Task: estimate the MACE-MPA-0+D3(BJ) (machine-learned potential) result for InGaAl₄N₆ (#156).
Answer: shear modulus (VRH average) 87.33 GPa, Hill-averaged Young's modulus 223.9 GPa, c11 310.2 GPa, c12 121.4 GPa, c13 86.54 GPa and c33 330.8 GPa

Task: estimate the r2SCAN meta-GGA result for Mg₃SiGe₂N₆ (#157) (P31m order with 67% unlike pairs).
Answer: calculated VBM–CBM gap 0.98 eV

Task: estimate the DFT-LDA result for FePtNi₂ (#225) (remark: doubtful: a missing or small moment may come from starting with too little spin, or none).
Answer: mean density of states in a window of roughly ±0.2 eV centred on EF 2.140 states/eV per atom and mean Fermi speed 1.917 10⁵ m/s

Q: What does PBEsol+D3(BJ) give for gamma-GaSe (R3m)?
A: The calculated minimum direct energy gap is 0.660 eV.
Experimentally, it has a band gap of 2.0 eV.

Q: What does DFT (PBEsol) give for Cr₂Tl (#139) (+0.5% uniaxial strain along [001])?
A: The lattice parameter a is 3.027 Å, the c lattice constant is 9.588 Å, the volumetric mass density is 11.66 g/cc, the mean nearest-neighbour (NN) spacing is 2.535 Å, the shortest center-to-vertex distance in the Tl coordination polyhedron is 2.847 Å and the longest Tl bond length in the first coordination shell is 3.027 Å.

Task: estimate the r2SCAN meta-GGA result for V₄CN₃ (#221).
Answer: cell volume per atom 8.7 Å³ per atom

Q: What does PET-OMAD-S (machine-learned potential) give for matlockite-type BaFCl (P4/nmm) (-0.5% uniaxial strain along [110])?
A: The cell volume per atom is 22.6 Å³ per atom.
Experiment gives unstrained BaFCl (P4/nmm) a volume of 23.25 Å³/atom (diffraction).

Task: estimate the MACE-MPA-0 (machine-learned potential) result for In₄AlP₅ (#44).
Answer: cell volume per atom 25.4 Å³ per atom

Task: estimate the DFT (PBEsol) result for HfZrNbN₃ (#156) (+1.5% uniaxial strain along [0001]).
Answer: lattice parameter a 3.146 Å, c lattice constant 7.879 Å, volumetric mass density 9.953 g/cc, mean nearest-neighbour (NN) spacing 2.224 Å, shortest center-to-vertex distance in the N coordination polyhedron 2.211 Å and longest N bond length in the first coordination shell 2.293 Å

Task: estimate the revPBE+D3(BJ) result for Li₃Zn (#225).
Answer: mean density of states in a window of roughly ±0.2 eV centred on EF 0.420 states/eV per atom, mean Fermi speed 7.740 10⁵ m/s, shear modulus (VRH average) 11.31 GPa, Hill-averaged Young's modulus 30.20 GPa, c11 33.94 GPa and c12 28.75 GPa

Task: estimate the DFT (PBE) result for IrPtSi₂ (#11) (+1.5% biaxial strain in the (100) plane).
Answer: mean density of states in a window of roughly ±0.2 eV centred on EF 0.137 states/eV per atom

Q: What does TASK give for Cu₂GaAlO₄ (#58)?
A: The calculated VBM–CBM gap is 2.26 eV.
Experiment gives CuAl0.5Ga0.5O2 (alloy, R-3m) a band gap of 2.84 eV (optical absorption).